DFT results

formula & space group & case & lab value & functional & remark & result \\
\hline
hexagonal Ag5Ba & P6/mmm & - & - & DFT (PBEsol) & - & density of states within about 0.2 eV of the Fermi energy 0.492 states/eV per atom \\
body-centered cubic Li & - & - & C44 8.8 GPa (A2, single crystal, 298 K, adiabatic), Poisson's ratio 0.36 (bcc, 298 K) & PBEsol+SOC & - & C44 10.81 GPa; ν_VRH 0.356 \\
orthorhombic NiPtGeSi & Pmn21 & [010] axis strained uniaxially by +3% & - & DFT (PBE) & - & mean atomic volume 14.7 Å³/atom \\
monoclinic VAlKO4 & Cm & - & - & PBE+U & - & formation energy -2.74 eV atom⁻¹ \\
hexagonal SnZnTi4N2 & P-6m2 & - & - & optB86b-vdW & - & density of states within about 0.2 eV of the Fermi energy 0.589 states/eV per atom \\
hexagonal Ti3Sn3P8 & P-6 & external pressure of 1 GPa & - & SevenNet-l3i5 (machine-learned potential) & - & mean atomic volume 24.5 Å³/atom \\
ZnAl2O4 & Fd-3m & on the lattice of ZnGa2O4 & - & DFT (PBE) & - & mean nearest-neighbor separation 2.003 Å; average distance from the Al site to its 6 nearest neighbors 1.993 Å \\
bcc Au & - & - & - & DFT (PBE) & - & density of states within about 0.2 eV of the Fermi energy 0.294 states/eV per atom; average electron speed at the Fermi level 13.67 10⁵ m/s; energy relative to the face-centred cubic (fcc) structure 23.15 meV/atom \\
hexagonal Ba3SeTe2 & P-6m2 & - & - & HSE03 & - & calculated E_gap 2.32 eV \\
AgCrSSe & R3m & - & - & LDA+U & - & max. atomic spin moment ms 3.227 μB \\
TiZrS4 & P-3m1 & - & - & PBE+D3(BJ) & - & mean atomic volume 19.9 Å³/atom \\
cubic MoFeSr2O6 & Fm-3m & external pressure of 2 GPa & MoFeSr2O6 (tetragonal double perovskite, I4/m) at ambient pressure: saturation moment per atom 0.326 μB (polycrystal, 5 K, magnetisation curve) & DFT (PBEsol) & doubtful & net magnetization 0.40 μB/atom \\
full-Heusler AlRu2Ti & - & - & - & DFT (PBE) & - & density of states within about 0.2 eV of the Fermi energy 0.911 states/eV per atom; average electron speed at the Fermi level 3.286 10⁵ m/s \\
wurtzite ZnSe & - & -0.75% (0001) biaxial strain & unstrained ZnSe (P63mc): band gap 2.87 eV (single crystal, 15 K, optical transmission) & DFT (PBEsol) & - & calculated E_gap 1.28 eV \\
rhombohedral TaAgO3 & R-3c & [1-100] axis strained uniaxially by +3% & unstrained TaAgO3 (perovskite type): density 9.244 g/cm³ (X-ray cell volume) & DFT (PBEsol) & - & a-axis lattice constant 5.601 Å; c-axis lattice parameter 13.44 Å; density 9.335 g/cc; mean nearest-neighbor separation 2.066 Å; distance from silver to the closest atom in its first coordination shell 2.358 Å; longest center-to-vertex distance in the Ag coordination polyhedron 2.361 Å \\
L12 CrPt3 & Pm-3m & - & - & DFT (PBEsol) & doubtful & average electron speed at the Fermi level 2.990 10⁵ m/s \\
alpha-Co & P63/mmc & - & saturation moment per atom 1.72 μB (from saturation magnetisation) & DFT (r2SCAN) & - & net magnetization 1.76 μB/atom \\
monoclinic SnGe2Si3N8 & C2 & +2% (001) biaxial strain & - & mBJ & doubtful & hole effective mass mh* harmonically averaged over directions 1.633 mₑ \\
C & - & two-dimensional structure, under an in-plane biaxial strain of -2.4% & - & DFT (r2SCAN) & - & strain energy Es 43.39 meV/atom; average in-plane stress (tensile positive) -11.58 N/m \\
CsCl-type RuSi & Pm-3m & [001] axis strained uniaxially by -3% & unstrained RuSi (β, B2, Pm-3m): density 8.5 g/cm³ & DFT (PBEsol) & - & density 8.808 g/cc; mean nearest-neighbor separation 2.511 Å; distance from silicon to the closest atom in its first coordination shell 2.511 Å; longest center-to-vertex distance in the Si coordination polyhedron 2.511 Å; mean lateral strain ε_lat 0.693 % \\
tetragonal AlBiO3 & P4mm & - & - & MS2 & doubtful: it includes the strain energy of another functional's geometry & formation energy -2.11 eV atom⁻¹ \\
tetragonal Zn5Se2Te3 & I-4m2 & - & - & PET-OMat-S+D3(BJ) (machine-learned potential) & - & mean atomic volume 25.9 Å³/atom \\
monoclinic SiGe5N8 & Pm & -1.5% (001) biaxial strain & - & DFT (r2SCAN) & - & mean atomic volume 11.8 Å³/atom \\
hexagonal SiO2 & P6222 & - & - & BKS (force field) & doubtful & structural energy difference relative to the Ama2 form -71.81 meV/atom \\
monoclinic TaYO4 & P21 & +2% equibiaxial strain in (001), other strain components zero & unstrained TaYO4 (phase not stated): optical gap 5.1 eV (absorbance spectrum) & DFT (PBEsol) & - & calculated E_gap 3.04 eV \\
L12 FeNi3 & - & - & - & DFT (r2SCAN) & doubtful: it includes the strain energy of another functional's geometry & formation energy -0.12 eV atom⁻¹ \\
monoclinic AgS & C2/c & -2.4% (001) biaxial strain & - & DFT (PBEsol) & - & mean atomic volume 18.6 Å³/atom \\
tetragonal Na2Rb3Br5 & I4/mmm & +4.5% (001) biaxial strain & - & r2SCAN+D3(BJ) & - & mean atomic volume 38.2 Å³/atom \\
rhombohedral InGa3P4 & R3m & - & - & GFN1-xTB (tight binding) & - & mean atomic volume 23.1 Å³/atom \\
orthorhombic RuGe2 & Cmce & -2% (001) biaxial strain & - & DFT (PBEsol) & - & mean atomic volume 15.8 Å³/atom \\
rhombohedral FeNiLuO4 & R3m & -2% (0001) biaxial strain & - & DFT (PBE) & - & strain perpendicular to the (0001) plane 1.981 % \\
ScVBr6 & P-31m & - & - & DFT (r2SCAN) & doubtful: it includes the strain energy of another functional's geometry & formation energy -1.64 eV atom⁻¹ \\